Calculated properties

DFT-PBEsol gives β-LiAl [Fd-3m] (-1% equibiaxial strain in (001)) (remark: doubtful) a resistivity ρ at 300 K of 32.7 micro-ohm cm. Measurements on unstrained LiAl (Fd-3m) find a resistivity of 27 μΩ cm (295 K). DFT (LDA) predicts that B2 RuGa [Pm-3m] (+2% biaxial strain in the (110) plane) has a lowest optical phonon frequency at Γ (imaginary shown as negative) of 190.4 cm-1. PET-OMAD-S (machine-learned potential) predicts that rhombohedral Bi [R-3m] (at a pressure of 1 GPa) has an atomic volume of 33.5 Å3/atom. In experiments on Bi (R-3m) at ambient pressure, the volume is 35.39 Å³/atom (diffraction). DFT-PBEsol predicts that ordered Ta<sub>0.5</sub>Nb<sub>0.5</sub> [Pm-3m] has an atomic volume of 17.6 Å3/atom. DFT-PBE gives Cd2SSe [P-4m2] (-1.6% biaxial strain in the (001) plane) a direction-averaged hole mass m<sub>h</sub> (harmonic mean) of 0.205 mₑ, a strain energy of 2.202 meV per atom and an average in-plane normal stress (+ tensile, − compressive) of -0.754 GPa. PET-MAD-S 1.6 (machine-learned potential) predicts that MgZn<sub>2</sub>O<sub>3</sub> [I-4m2] (-1% equibiaxial strain in (100)) has an atomic volume of 11.7 Å3/atom. DFT-PBEsol predicts that Ti<sub>2</sub>CuAl [P4/mmm] has an atomic volume of 14.7 Å3/atom. DFT-PBEsol gives NaInO<sub>2</sub> [R-3m] (+3.6% equibiaxial strain in (0001)) an elastic stiffness c33 of 117.5 GPa, an elastic stiffness c44 of 41.94 GPa, a strain energy of 24.57 meV per atom, an average in-plane normal stress (+ tensile, − compressive) of 8.652 GPa, a Voigt-Reuss-Hill Poisson ratio ν<sub>VRH</sub> of 0.234 and a longitudinal wave velocity of the polycrystalline aggregate of 5.200 km s⁻¹. DFT-PBEsol predicts that Cs<sub>2</sub>AgBiBr<sub>6</sub> [Fm-3m] (at a pressure of 6 GPa) has a computed band gap of 0.78 eV. As measured, Cs2AgBiBr6 (cubic double perovskite (elpasolite), Fm-3m) at ambient pressure has a band gap of 2.1 eV (powder, diffuse reflectance UV-vis). DFT (LDA) predicts that ordered Sn<sub>0.5</sub>Si<sub>0.5</sub>O<sub>2</sub> [I4<sub>1</sub>md] (remark: doubtful: the cell and its end members may not have kept one structure) has a mixing enthalpy with respect to P42/mnm SnO<sub>2</sub> and P42/mnm SiO<sub>2</sub> of 132.5 meV per atom. DFT (LDA) predicts that InBr [Cmcm] (in the unit cell of InI) has an effective mass of electrons of 0.25 mₑ. DFT-PBEsol predicts that L12 TiPd<sub>3</sub> [Pm-3m] (+1.6% [001] uniaxial strain, lateral dimensions fixed) has a resistivity ρ at 300 K of 12.8 micro-ohm cm.